Simulation summary

Formula  Symmetry  Case  Theory  Remark  Result  observed
rhombohedral perovskite LAO  -  +2% biaxial strain in the (0001) plane  PBE  -  energy relative to the unstrained structure 10.93 meV per atom; mean in-plane normal stress in the tension-positive convention 7.680 GPa  -
ordered Si0.5Ge0.5  R-3m, No. 166  -1% uniaxial strain along [11-20]  GFN1-xTB (tight binding)  -  lowest zone-center optical phonon frequency (negative if imaginary) 63.89 cm⁻¹  -
cubic disodium tungstate  -  +2.4% biaxial strain in the (001) plane  MACE-MPA-0 (machine-learned potential)  -  mean atomic volume 15 Å3/atom  unstrained Na2WO4 (Fd-3m): volume = 13.59 Å³/atom (298 K, diffraction)
hexagonal GdH3O3  -  -0.5% biaxial strain in the (0001) plane  PBE  -  out-of-plane strain ε_⊥ for the (0001) orientation 0.351 %  -
C6Mo3NbW2  P3m1, No. 156  -  r2SCAN  -  density of states N(E) averaged over approximately E_F ± 0.4 eV 0.268 states/eV per atom  -
LuO7Si2Y  C2, No. 5  -0.8% biaxial strain in the (001) plane  LDA  -  theoretical minimum vertical band gap 4.593 eV  -
hafnium orthosilicate  P-421m, No. 113  -  PBEsol  -  mean atomic volume 10 Å3/atom  HfSiO4 (I41/amd): volume = 10.73 Å³/atom (diffraction)
Sb4Si3  P63/m, No. 176  -  PET-OMat-S (machine-learned potential)  -  mean atomic volume 33 Å3/atom  -
CoRu  Cmmm, No. 65  -  PBEsol  -  magnetic moment 1.1 Bohr magnetons per atom  -
BaNi2AsSb  I4mm  +4.5% uniaxial strain along [001]  PBEsol  -  cell length a 4.208 Å; cell parameter along the c axis 12.01 Å; theoretical density 7.049 g/cm³; average nearest-neighbor distance ⟨d_NN⟩ 2.592 Å; distance from nickel to the closest atom in its first coordination shell 2.335 Å; distance from Ni to its farthest first-shell neighbor 2.497 Å  -
AgCoRu2  P6/mmm, No. 191  -  PBEsol  -  density of states N(E) averaged over approximately E_F ± 0.4 eV 1.476 states/eV per atom; near-E_F spin polarization -15.37 %; maximum site-projected spin moment 2.015 μ_B  -
Ni3Pt  R-3m, No. 166  -  LDA  -  theoretical band gap E_g 0.0 eV  -
C2Pb5Si3  Cm, No. 8  -  PET-OMat-S (machine-learned potential)  without LO-TO splitting  top zone-centre optical mode 1538 cm⁻¹  -
TaTe8V  P422, No. 89  -  PBE  -  cell length a 6.572 Å; cell parameter along the c axis 6.907 Å; theoretical density 6.974 g/cm³; average nearest-neighbor distance ⟨d_NN⟩ 2.844 Å; distance from tellurium to the closest atom in its first coordination shell 2.839 Å; distance from Te to its farthest first-shell neighbor 3.230 Å  -
HgPb4Se6Sn  P-3m1, No. 164  -  SevenNet-l3i5 (machine-learned potential)  -  mean atomic volume 29 Å3/atom  -
TiMo  Pm-3m  -  SevenNet-0 (machine-learned potential)  -  Debye temperature from elastic constants 290.1 K  -